First-principles data

[r2SCAN+rVV10] orthorhombic BaMgSnSb2 (space group Cmc21), for T = 300 K: 50% quantile of the κL-weighted phonon frequency distribution = 32 cm-1, 90% quantile of the κL-weighted phonon frequency distribution = 76 cm-1
[r2SCAN] monoclinic BeSiAsP (space group Cc): NLO coefficient d_powder = 19.7 pm/V, maximum SHG coefficient d for parallel pump and harmonic polarizations = 31.0 pm/V, Miller's rule coefficient Δ = 0.036 pm/V
[r2SCAN + SOC] spinel CdAl2S4 (space group Fd-3m), electrons: highest power factor normalised by the relaxation time at room temperature with a Seebeck coefficient of magnitude no less than 100 microvolts per K = 8.8 ×10¹⁰ W/(m K² s)
[r2SCAN] monoclinic Ca2N2F (space group C2/c), for T = 300 K: frequency at which the normalised accumulated lattice thermal conductivity for 100 nm crystallites reaches 50% = 102 cm-1, frequency at which the normalised accumulated lattice thermal conductivity for 100 nm crystallites reaches 90% = 223 cm-1
[r2SCAN+rVV10] monoclinic Bi2Te2S (space group P21/m): specific heat at constant volume at 298 K = 0.172 kJ/(kg K)
[r2SCAN+U] hexagonal CoMn3O8 (space group P63mc), for T = 600 K: single-grain lattice thermal conductivity κl (a axis, 100 nm grain) = 8.8 W/(m·K), intragranular κ_lat along the b axis (grain size 100 nm) = 8.8 W/(m·K), c-axis lattice thermal conductivity of a single 100 nm grain = 7.8 W/(m·K)
[r2SCAN] Ti3SnO7 (space group P21/m) (remark: has imaginary modes; without LO-TO splitting): highest optical phonon frequency at Γ = 839 cm-1
[r2SCAN+rVV10] Sn2WO5 (space group P21/c), at 300 K: phononic part of the thermal conductivity for heat flow along the crystallographic a axis = 1.3 W/(m·K), lattice thermal conductivity along the b axis = 0.56 W/(m·K), c-axis lattice thermal conductivity = 1.8 W/(m·K)
[r2SCAN+rVV10] orthorhombic SrLaCuTe2S (space group Cmcm): mean Sr on-site force constant = 52 N/m, mean La on-site force constant = 122 N/m, mean Cu on-site force constant = 39 N/m, mean Te on-site force constant = 90 N/m, mean S on-site force constant = 83 N/m
[r2SCAN] Eu2O3 (space group C2/m) (remark: without LO-TO splitting): highest optical phonon frequency at Γ = 511 cm-1; vs measured: highest zone-centre phonon 579 cm⁻¹ (single crystal, Raman scattering)
[r2SCAN] double perovskite Sr2ZnMoO6 (space group I4/m) (remark: without LO-TO splitting): highest optical phonon frequency at Γ = 813 cm-1
[r2SCAN+rVV10] hexagonal CmHBr2 (space group P63/mmc) (remark: without LO-TO splitting): highest optical phonon frequency at Γ = 1114 cm-1